Simulation summary

crystal, symmetry, case, functional, result, measured
anti-Ruddlesden–Popper Bi2Ca4O, -, -, r2SCAN, V/N 26.4 Å3/atom, -
orthorhombic CaCu2Sr, "Pmma, no. 51", "(010) surface plane, slab: large", RPBE, RPBE adsorption energy of H -0.438 eV, -
Mn3Ru, Cmcm, -, r2SCAN, G 60 GPa; elastic modulus (E) 154 GPa, -
Ca2H3Br, P-3m1, -, r2SCAN, high-frequency dielectric constant ε_∞ (r2SCAN) 4.38, -
triclinic Be8LiMg6P32RhSi16, "P1, no. 1", -, r2SCAN, V/N 18.5 Å3/atom, -
monoclinic Fe4O16Rh3SbZn4, "C2/m, no. 12", -, HSE06, V/N 11.1 Å3/atom, -
tetragonal C3Hf8N5, "I4/mmm, no. 139", -, r2SCAN, magnetization M 0.00 μB/atom, -
Ca4O(PO4)2, P21, -, r2SCAN, heat of formation -3.15 eV per atom, formation enthalpy -4760 kJ/mol
ScZr3N4, Pm-3m, (100) surface, PBEsol, surface energy per unit area 1.56 J/m^2, -
trigonal MgO2Zn, "P3m1, no. 156", -, r2SCAN, mass per unit volume 4.28 g/cc; formation energy ΔE_cp relative to the most competing phases 54 meV atom⁻¹; cohesive energy (E_coh) 4.46 eV per atom, -
triclinic Bi16O40S7Zr, "P1, no. 1", -, HSE06, heat of formation -1.26 eV per atom, -
monoclinic GeNiO2, "P21/c, no. 14", -, r²SCAN+U, mass per unit volume 5.01 g/cc; formation energy ΔE_cp relative to the most competing phases 283 meV atom⁻¹, -
rhombohedral AlFe6Ge, "R-3m, no. 166", "(0001) surface plane, slab: large", r2SCAN, *COOH adsorption energy ΔE from r2SCAN -1.35 eV; *HCOO adsorption energy ΔE from r2SCAN -2.26 eV; E_ads(COOH) − E_ads(HCOO) (r2SCAN) 0.908 eV, -
rhombohedral InSb2Te4, "R-3m, no. 166", compare: mixture, PBEsol against the same mixture relaxed again, formation energy with respect to competing phases (PBEsol) 9 meV atom⁻¹, -
AgGe2As3, Cc, -, r2SCAN, ΔE for the lowest-energy site swap of two unlike atoms 0.77 eV, -
cubic Cu6InO8, "Fm-3m, no. 225", (110) surface plane, r2SCAN, surface energy per unit area 0.95 J/m^2, -
triclinic As16S17, "P1, no. 1", zirconium-on-arsenic substitution (Zr_As), "r²SCAN+rVV10, against HSE06's band edges", position of the defect's donor level below E_CBM 1.65 eV; defect acceptor level above the valence band edge 1.30 eV; energy separation between the deepest defect level and the nearest band edge 1.23 eV; defect luminescence band maximum 0.88 eV; classical barrier for nonradiative carrier capture 0.46 eV, -
tetragonal BeCu2GeSe4, "I-4, no. 82", -, HSE06, calculated band gap 1.35 eV, -
cubic GaIrNb6, "Pm-3, no. 200", (321) surface plane, r2SCAN, work function φ 3.88 eV, -
triclinic AsBi3S6, "P-1, no. 2", no spin, r²SCAN+rVV10, calculated min. direct gap 1.48 eV, -
monoclinic Bi2CaO4, "C2/m, no. 12", -, r2SCAN, calculated band gap 2.24 eV, -
orthorhombic InMg2N4Sb, "Pmn21, no. 31", (120) surface plane, r2SCAN, surface energy per unit area 1.41 J/m^2, -
Ca16CrSi7O32, P1, (111) surface, r2SCAN, surface energy per unit area 0.95 J/m^2, -
tetragonal C5Ti4V, "I4/mmm, no. 139", -, r2SCAN, K_0 274 GPa, -
tetragonal As16In15Zr, "I-42m, no. 121", -, r²SCAN+rVV10, K_0 58 GPa, -
orthorhombic Pt3Si2, "Cmcm, no. 63", interstitial carbon atom (C_i), r2SCAN, C binding energy (one added atom) -2.48 eV; volume occupied by a single inserted C atom 8.4 Å³, -
MgNi3C, Pm-3m, (100) surface, r2SCAN, E_ads(H) from r2SCAN -0.69 eV, -
monoclinic Ir2Mn, "Cm, no. 8", -, r2SCAN, "v_F (rms) 3.24 10⁵ m/s; ħω_p,a 2.60 eV; plasma frequency along the b axis 4.56 eV; c-axis plasma energy ħω_p 2.75 eV", -
alpha-PbO2-type stannic oxide, -, -, "r²SCAN, Reuss's bound at 300 K", bulk modulus (Reuss bound) at room temperature calculated with r²SCAN 194.3 GPa, "bulk modulus 199 GPa (powder, X-ray diffraction in a diamond anvil cell)"
tetragonal Dy4InSe3, "I4/mmm, no. 139", -, r²SCAN+rVV10, elongation of the equilibrium crystal habit 1.06; Wulff shape flatness 1; weighted surface energy of the Wulff shape 0.84 J/m^2; formation energy of a 5 nm nanoparticle -1.517 eV per atom; sphericity of the Wulff shape 0.82; area fraction of {001} facets in the Wulff shape 28 %, -
trigonal NTi6, "P-31c, no. 163", (0001) surface plane, r2SCAN, surface energy per unit area 2.45 J/m^2, -
orthorhombic Ga2MgN4Sn, "Pmn21, no. 31", -, r2SCAN, V/N 12.6 Å3/atom, -